Task: estimate the DFT-r2SCAN result for B1 TaC.
Answer: volume 11.1 Å³ per atom
Measurements on it find a volume of 11.04 Å³/atom (diffraction).

Q: What does PBE+D3(BJ) give for rhombohedral Sc2Te3 (R-3m, #166)?
A: The volume is 28.4 Å³ per atom.
In the lab, Sc2Te3 (Fddd) shows a volume of 29.41 Å³/atom (298 K, diffraction).

Q: What does SevenNet-0 (machine-learned potential) give for monoclinic Ag2In2Se3S (C2, #5)?
A: The volume is 28.1 Å³ per atom.

Task: estimate the rVV10+U result for tetragonal AgBiMo2O8 (I-4, #82).
Answer: volume 13.8 Å³ per atom

Task: estimate the MACE-MPA-0 (machine-learned potential) result for orthorhombic ZrSc2Ru3P3 (Amm2, #38).
Answer: volume 15.2 Å³ per atom

Task: estimate the DFT-PBE result for Ba4Sr (I4/m).
Answer: volume 55.5 Å³ per atom

Q: What does Stillinger-Weber (force field) give for monoclinic CdZn5Te2SSe3 (Cm, #8)?
A: The volume is 25.0 Å³ per atom.

Task: estimate the PBE+D4 result for rhombohedral Mg4Zn3CdTe8 (R3m, #160).
Answer: volume 31.8 Å³ per atom

Q: What does DFT-PBEsol give for Cd2SeS (P-4m2)?
A: The volume is 26.5 Å³ per atom.

Task: estimate the DFT-PBEsol result for LiSnNO (Pca21).
Answer: volume 12.9 Å³ per atom

Q: What does EAM (force field) give for W2Re (Fmmm)?
A: The volume is 14.9 Å³ per atom.

Q: What does DFT-PBEsol give for B3 AlAs?
A: The volume is 23.0 Å³ per atom.
When it is measured, the volume is 22.67 Å³/atom (diffraction).

Q: What does DFT-PBEsol give for tetragonal ordered InP0.6As0.4 (I-4m2, #119)?
A: The volume is 26.5 Å³ per atom.

Task: estimate the PET-MAD-S 1.6 (machine-learned potential) result for Ta2V3CN4 (I4/mmm).
Answer: volume 9.6 Å³ per atom

Q: What does PET-OMAD-S (machine-learned potential) give for zabuyelite (Li2CO3) (C2/c, #15)?
A: The volume is 9.7 Å³ per atom.
As measured, it has a volume of 9.73 Å³/atom (diffraction).

Q: What does DFT-PBEsol give for hexagonal NaNbSe2 (P63/mmc, #194)?
A: The volume is 19.9 Å³ per atom.
When it is measured, the volume is 20.10 Å³/atom (diffraction).

Q: What does DFT-PBE give for monoclinic LiSrSbS3 (P21/c, #14)?
A: The volume is 25.0 Å³ per atom.
Experimentally, LiSrSbS3 (P21/c) has a volume of 24.18 Å³/atom (296 K, diffraction).

Task: estimate the DFT-PBE result for CdO (P42/mmc).
Answer: volume 16.7 Å³ per atom
Measurements on CdO (Fm-3m) find a volume of 12.94 Å³/atom (diffraction).

Q: What does PET-OMat-S (machine-learned potential) give for rhombohedral Pb3CdS4 (R-3m, #166)?
A: The volume is 25.4 Å³ per atom.

Q: What does DFT-r2SCAN give for C14 ZrOs2?
A: The volume is 16.7 Å³ per atom.
In experiments on ZrOs2 (P63/mmc), the volume is 16.57 Å³/atom (diffraction).

Q: What does MACE-MPA-0 (machine-learned potential) give for NiCuAl (Cm)?
A: The volume is 12.3 Å³ per atom.

Task: estimate the MACE-MPA-0 (machine-learned potential) result for monoclinic CaMgMn3O8 (Cm, #8).
Answer: volume 11.4 Å³ per atom

Task: estimate the DFT-PBE result for SnGe (F-43m).
Answer: volume 30.0 Å³ per atom

Q: What does PET-OMat-S (machine-learned potential) give for tetragonal ZrCd2 (I4/mmm, #139)?
A: The volume is 21.6 Å³ per atom.

Task: estimate the DFT-PBEsol result for trigonal LuCuS2 (P3m1, #156).
Answer: volume 18.8 Å³ per atom
As measured, LuCuS2 (Pnma) has a volume of 20.06 Å³/atom (diffraction).

Task: estimate the DFT-r2SCAN result for TaAs2 (C2/m).
Answer: volume 18.1 Å³ per atom

Q: What does SevenNet-0+D3(BJ) (machine-learned potential) give for W2S3Se (Pmc21)?
A: The volume is 18.1 Å³ per atom.

Task: estimate the DFT-r2SCAN result for Cu2InAlO4 (P-3m1).
Answer: volume 11.8 Å³ per atom

Task: estimate the MACE-MPA-0 (machine-learned potential) result for tetragonal ordered Hf0.5Ti0.5N (P4/mmm, #123).
Answer: volume 10.8 Å³ per atom

Q: What does DFT-PBE give for B27-TiB?
A: The volume is 10.7 Å³ per atom.
In the lab, it shows a volume of 10.67 Å³/atom (diffraction).

Task: estimate the EAM (force field) result for CoFe (Cmmm).
Answer: volume 11.4 Å³ per atom
Experiment gives CoFe (Pm-3m) a volume of 11.66 Å³/atom (diffraction).

Task: estimate the rev-vdW-DF2 result for orthorhombic Zn3MoN4 (Pmn21, #31).
Answer: volume 12.4 Å³ per atom
In the lab, it shows a volume of 12.33 Å³/atom (295 K, diffraction).